r2SCAN predicts that Cs₂Ir₅O₁₀(010) (space group P2₁/m) has a r2SCAN-calculated energy of nondissociative adsorption of H₂ of -0.10 eV. r²SCAN+rVV10 predicts that La₆WO₁₂ (space group R3̄) has a formation energy from the elements of -3.56 eV atom⁻¹. In the lab, La6WO12 (phase not stated) shows a formation enthalpy of -6412 kJ/mol. HSE06 predicts that GeSi₂N₄ (space group P6₃/m) has a computed band-gap energy of 5.01 eV. r2SCAN predicts that Ca₂TiSnO₆ (space group P2₁/c) has a total magnetic moment per atom of 0.00 μ_B/atom. r2SCAN gives CdGa₂SiP₄ (space group I4̄2m) a bulk modulus of 85 GPa. HSE06 gives NaGeSiN₃ (space group P2₁) a computed min. direct gap of 5.18 eV. PBEsol, with faces that a learned potential relaxed and DFT didn't gives alpha-Fe2O3 (space group R-3c) an E_f (5 nm NP, from slabs relaxed by MLIP, not DFT) of -1.188 eV atom⁻¹. r2SCAN gives AcW₄Mo₂N₉ (space group Cmcm) a theoretical density of 10.70 g/cc, an E_hull (compound itself excluded from the hull) of -34 meV per atom, an atomisation energy per atom of 6.40 eV atom⁻¹ and a density of states at the Fermi level of 0.12 per eV per atom. r²SCAN+rVV10 predicts that Na₃SrBiO₅ (space group C2/m) has a mean atomic volume of 13.6 Å3/atom. r²SCAN+rVV10 gives CsHf₃Te₃ (space group P6₃/m) a theoretical density of 7.51 g/cc, an E_hull (compound itself excluded from the hull) of 176 meV per atom, an atomisation energy per atom of 4.79 eV atom⁻¹ and a density of states at the Fermi level of 0.34 per eV per atom. r2SCAN gives OsSi₂(201̄) (space group C2/m) a surface energy of 1.97 J/m². HSE06 predicts that NdBi₂CuO₄Cl₂ (space group I4̄m2) (remark: 4f moments left out) has a total magnetic moment per atom of 0.00 μ_B/atom. r²SCAN+rVV10 predicts that KCuHfS₃ (space group Cmcm) has a computed min. direct gap of 0.98 eV. In experiments on KCuHfS3 (Cmcm), the band gap is 1.7 eV (powder, diffuse reflectance). HSE06 predicts that GaAl₂Te₃ (space group C2/m) has a computed band-gap energy of 2.01 eV. r²SCAN+rVV10 predicts that the (010) surface of perovskite YGaO3 (space group Pnma) has an E_vac − E_VBM of 6.54 eV. r2SCAN predicts that LuIr₂Ge₂(100) (space group P4/nmm) has a surface energy of 1.47 J/m². QSGW predicts that ordered In₀.₇₅Ga₀.₂₅N (space group Pmn2₁) has a lowest direct quasiparticle bandgap at the QSGW level of 1.76 eV. r2SCAN gives Mg5Ta4O15 (space group P1) a bulk modulus of 174 GPa. r2SCAN predicts that CuScHf₂N₄(0001) (space group P6₃/mmc) has a surface energy of 1.42 J/m². r2SCAN predicts that NaMn3Ir2As (space group P4/nmm) has a mean atomic volume of 16.0 Å3/atom. HSE06 predicts that LiGdSiO₄ (space group Pnma) has a computed band-gap energy of 6.45 eV. r²SCAN+rVV10 predicts that KNaPbPt₂Ir₄B₇N₇Te₁₂ (space group P3) has a mean atomic volume of 21.6 Å3/atom. r2SCAN gives Zn₂₄Se₆S₁₇(101̄) (space group Pm) (remark: may be polar) a surface energy of 0.59 J/m². r2SCAN gives LaPd3Pt2 (space group P6/mmm) a formation energy from the elements of -0.68 eV atom⁻¹. r2SCAN predicts that Lu₂WO₆ (space group P321) has a total magnetic moment per atom of 0.00 μ_B/atom. r2SCAN predicts that Bi₂ZnSnO₈ (space group C2/c) has a bulk modulus of 152 GPa. r2SCAN predicts that LiMg₂AlO₄(010) (space group Pmc2₁) has a surface energy of 1.50 J/m². r2SCAN gives NaTaSe₂ (space group P6₃/mmc) a total magnetic moment per atom of 0.00 μ_B/atom. r2SCAN gives Ba2CuUO6 (space group I4/m) (element: O) an E_f(V_O) at the surface of 2.54 eV. r²SCAN+rVV10 predicts that W2Te3Se (space group P3m1) has a mean atomic volume of 24.3 Å3/atom. G0W0@r²SCAN, before the exciton predicts that LaRhO₃ (space group Pnma) has a computed QP gap Eg (G₀W₀, no e–h interaction) of 1.64 eV. r2SCAN predicts that ZrGa₂(116) (space group I4₁/amd) has an electron work function of 4.26 eV.